crystal, space group, system, functional, remark, volume per atom [Å³/atom], observed
CdSrO2, R-3m, -, DFT-LDA, -, 14.2, -
BaH2, Pnma, -, PET-OMat-S (machine-learned potential), -, 18.8, volume = 18.54 Å³/atom (diffraction)
TaBiSr2O6, Pmm2, at 2 GPa, PET-OMat-S (machine-learned potential), -, 16.8, -
SiO2, Pna21, -, SevenNet-0 (machine-learned potential), -, 15.6, "SiO2 (P3221): volume = 12.56 Å³/atom (298 K, diffraction)"
Hf3Ta2WN6, P-6, +2.4% uniaxial strain along [1-100], GGA-PBE, -, 12.0, -
SnGeSi14, P-42m, -3% uniaxial strain along [100], PET-MAD-S 1.6 (machine-learned potential), -, 20.9, -
Y2TiLaO6, P3m1, -, GGA-PBE, -, 13.5, -
cubic ZnKF3, -, +2% uniaxial strain along [001], GGA-PBEsol, -, 13.5, unstrained ZnKF3 (Pm-3m): volume = 13.29 Å³/atom (diffraction)
Al, Im-3m, -, GGA-PBEsol, -, 16.6, Al (Fm-3m): volume = 16.41 Å³/atom (diffraction)
In2Ba, P4/nmm, -4.5% uniaxial strain along [110], r²SCAN, -, 33.6, -
LiAgTa2O6, R3, -, MACE-MPA-0 (machine-learned potential), -, 11.9, -
NbAlO4, P-4m2, -, MACE-MPA-0+D3(BJ) (machine-learned potential), -, 10.0, -
IrAgCuIn, Pmmm, -, GGA-PBEsol, -, 15.4, -
Ta2O5, Pmm2, +1.2% biaxial strain in the (001) plane, GGA-PBEsol, -, 12.6, unstrained Ta2O5 (Pmmm): volume = 12.73 Å³/atom (diffraction)
MoHfC, P3m1, -, PET-OMAD-S (machine-learned potential), -, 13.8, -
ZnGeN2, P-6m2, -, rev-vdW-DF2, -, 13.2, ZnGeN2 (Pna21): volume = 11.40 Å³/atom (diffraction)
GeSi5N8, Pm, +1.5% biaxial strain in the (001) plane, PET-OMAD-S (machine-learned potential), -, 11.0, -
ZnHgSeTe, P3m1, -, GGA-PBE, -, 29.5, -
SnZn4Se4Te, R3m, -, PET-OMat-S (machine-learned potential), -, 30.2, -
GaCuSSe, Cc, at 4 GPa, PET-OMat-S (machine-learned potential), -, 19.7, -
NbZr2HfO8, I-4, -, GGA-PBE, -, 11.4, -
spinel CdIn2O4, Fd-3m, +0.5% uniaxial strain along [110], CHGNet 0.3.0 (machine-learned potential), -, 14.5, unstrained CdIn2O4 (Fd-3m): volume = 13.75 Å³/atom (diffraction)
HfSiN2O, Cm, -, GGA-PBE, -, 14.5, -
FeLiPO4, I-4, spins ferromagnetic, PBEsol+U, doubtful: the cell isn't fully relaxed, 12.1, "FeLiPO4 (Pnma): volume = 10.41 Å³/atom (293 K, diffraction)"